Simulation summary

* tetragonal PuTe₂ (plutonium telluride) (#129), point defect V_Pu×, in the tellurium-rich limit, using a cell of 24 atoms: SevenNet-0 (machine-learned potential) defect formation enthalpy ΔH_f 0.22 eV
* rhombohedral RbK₂LaI₆ (rubidium potassium lanthanum iodide) (#146), point defect V_I× (site 2 of 2), 30-atom simulation cell, with respect to the elemental phases: DFT (r2SCAN) defect formation enthalpy ΔH_f 3.69 eV
* monoclinic Na₄AgCl₅ (sodium silver chloride) (#12), point defect Se_Cl (site 2 of 3), 1/15 substitution: DFT (r2SCAN) net magnetic moment of the simulation cell (spin only) 1 μB, maximum site-projected spin moment 0.503 μB
* tetragonal MgZn₂O₃ (magnesium zinc oxide) (#139): DFT (PBEsol) calculated largest E_g near the Fermi energy 1.537 eV, calculated ε(lowest unoccupied) − ε(highest occupied) 1.537 eV; vs experimental value: MgZn2O3 (alloy, P63mc): band gap 3.99 eV (film, optical transmission)
* (100) tetragonal intermetallic RhPtNi₂ surface (#119), film thickness 3.6 Å: optB88-vdW calculated electronic band gap 0.00 eV
* Mg2In9Bi (P4/mmm), Ca substituting for Mg, 1 in 4: DFT (r2SCAN) average DOS within approximately ±0.4 eV of the Fermi level 0.422 states/eV per atom
* monoclinic CdHgSe₂ (cadmium mercury selenide) (#8): Stillinger-Weber (force field) compression modulus 53 GPa
* trigonal intermetallic Au₂Cu₄Sn₅Bi (#156): DFT (r2SCAN) average DOS within approximately ±0.4 eV of the Fermi level 0.351 states/eV per atom
* cubic AlVO₄ (aluminum vanadium oxide) (#227): PET-OMAD-S (machine-learned potential) volume 10.9 Å3/atom
* (100) tetragonal intermetallic HfTiCu₃ surface (#129), film thickness 7.9 Å: DFT (PBEsol) workfunction 3.93 eV
* rhombohedral Zn₆S₅Te (#146), point defect P_S (site 3 of 3), 1/20 substitution: HSE12s calculated largest E_g near the Fermi energy 2.337 eV, maximum site-projected spin moment 0.182 μB
* (112̄0) rhombohedral TaTi₃C₂N₂ surface (#166), film thickness 4.6 Å: r2SCAN+SOC average DOS within approximately ±0.2 eV of the Fermi level 0.408 states/eV per atom
* cubic Sr₈N₄O (#216): DFT (PBEsol) lowest optical-branch frequency at the BZ center (negative for an imaginary mode) 81.80 cm-1
* cubic intermetallic TiAuCuIn (#216): DFT (PBEsol) lowest optical-branch frequency at the BZ center (negative for an imaginary mode) 104.6 cm-1
* rhombohedral intermetallic Li₅Tl₂ (#166), point defect V_Li× (site 1 of 3), simulation box of 28 atoms: DFT (r2SCAN) mean radial displacement of the defect's first coordination shell (positive outward) -0.032 Å, maximum displacement of a host atom from its unrelaxed position 0.147 Å
* (110) tetragonal intermetallic Ti₂ZnAl surface (#123), film thickness 7.9 Å: DFT (r2SCAN) E_surf 1.84 J/m²
* MoSi2-type Ti2Pd (I4/mmm), V substituting for Pd, 1 in 9: hybrid DFT (HSE06) (remark: doubtful: it includes the strain energy of another functional's geometry) substitution energy E_sub 1.14 eV
* rhombohedral TaBiBa₂O₆, point defect Y_Ta, 1/4 substitution: DFT (r2SCAN) (remark: doubtful) net magnetic moment of the simulation cell (spin only) 2 μB
* Sb6SSe3Te5 (Cm): HSE06+D3 calculated electronic band gap 0.47 eV
* (101̄0) hexagonal intermetallic Sr₂Zn₆Ga₃ surface (#189), film thickness 20.0 Å: DFT (PBEsol) E_surf 0.77 J/m²
* orthorhombic Ge₂SSe (#26), freestanding sheet, 1 ML: HSE06@PBE calculated electronic band gap 1.77 eV; vs experimental value: bulk Ge2SSe (alloy, Pnma): band gap 1.38 eV (polarised absorption and photoreflectance)
* Sc4GeTe4 (C2/m), (110) surface, 3.8 Å film: DFT (PBEsol) ionization energy 4.62 eV
* tetragonal ScPt₅Si (scandium platinum silicide) (#123): r2SCAN+rVV10 volume 15.5 Å3/atom
* RbKZn2P2 (P-3m1), (11-20) surface, 4.0 Å film: DFT (LDA) ionization energy 2.97 eV